Calculated properties

Calculations on L12 FePd3 (Pm-3m, cubic) with r²SCAN yield a net magnetic moment μ of 1.10 μB/atom. In experiments on it, the saturation moment per atom is 1.147 μB (experimental moment per unit cell). With PW91, we obtain for Li2PbSi (P63/mmc) (at 1 GPa) (remark: doubtful) a DOS near E_F (about ±0.2 eV) of 0.357 states/eV per atom.